DFT results

According to r2SCAN meta-GGA, As2Ir2O7 [Fd-3m] has a formation energy of -0.8 eV per atom.
According to WC, Nb<sub>2</sub>Fe<sub>3</sub>Al [P4/mmm, no. 123] has a formation energy of -0.2 eV per atom.
At the MS0 level, Pb<sub>3</sub>SnSe<sub>2</sub>Te<sub>2</sub> [P4mm, no. 99] (remark: doubtful: it includes the strain energy of another functional's geometry) shows a formation energy of -0.4 eV per atom.
According to MACE-MPA-0 (machine-learned potential), Sc<sub>2</sub>Zn<sub>5</sub>Ga [Amm2, no. 38] has a formation energy of -0.3 eV per atom.
According to r2SCAN meta-GGA, Ti3NbSi2 [Fmm2] has a formation energy of -0.7 eV per atom.
According to PET-OMat-S (machine-learned potential), SrMnNiGe2 [C2] has a formation energy of -0.4 eV per atom.
According to HSE06 hybrid DFT, RhCo<sub>2</sub>Cu<sub>2</sub>Al [Imm2, no. 44] (remark: doubtful: it includes the strain energy of another functional's geometry) has a formation energy of -0.2 eV per atom.
At the DFT (PBEsol) level, V<sub>5</sub>Sb<sub>4</sub> [I4/m, no. 87] shows a formation energy of -0.2 eV per atom.
At the DFT (PBEsol) level, FeBi6O12 [R-3] shows a formation energy of -1.2 eV per atom.
At the SevenNet-l3i5 (machine-learned potential) level, CdZn5Se4Te2 [P31m] shows a formation energy of -0.6 eV per atom.
At the SevenNet-0 (machine-learned potential) level, Ba<sub>3</sub>SnTe<sub>4</sub> [Pmm2, no. 25] shows a formation energy of -1.5 eV per atom.
At the HSE06 hybrid DFT level, Hg2Sn2AsSb3 [Cm] (remark: doubtful: it includes the strain energy of another functional's geometry) shows a formation energy of 0.0 eV per atom.
According to r2SCAN meta-GGA, Ba<sub>4</sub>PbBr<sub>10</sub> [I4/m, no. 87] has a formation energy of -2.4 eV per atom.
According to DFT (PBEsol), CaCu [Pm-3m] has a formation energy of 0.0 eV per atom.
In the lab, FeCo2Si (Fm-3m) shows a formation enthalpy of -154 kJ/mol (powder, 298 K, high-temperature direct synthesis calorimetry). At the OFR2 level, FeCo<sub>2</sub>Si [P4/mmm, no. 123] (remark: doubtful: it includes the strain energy of another functional's geometry) shows a formation energy of -0.3 eV per atom.
At the SCAN+rVV10 level, HfTaFe<sub>4</sub> [P-3m1, no. 164] (remark: doubtful: it includes the strain energy of another functional's geometry) shows a formation energy of -0.2 eV per atom.